Simulation summary

Fe5NbHf4 (space group P4/mmm), spins alternating (110) planes by GGA-PBEsol => mean atomic volume 14.6 A^3/atom
defect chalcopyrite mercury gallium selenide by r²SCAN => mean atomic volume 26.2 A^3/atom
AlGa6PSb6 (space group Imm2), -2% biaxial strain in the (001) plane by PET-OMat-S (machine-learned potential) => mean atomic volume 27.8 A^3/atom
InPt3 (space group I4/mmm), +1.6% uniaxial strain along [110] by HSE03 => mean atomic volume 16.3 A^3/atom; vs measured: unstrained InPt3 (Pm-3m): volume = 15.86 Å³/atom (diffraction)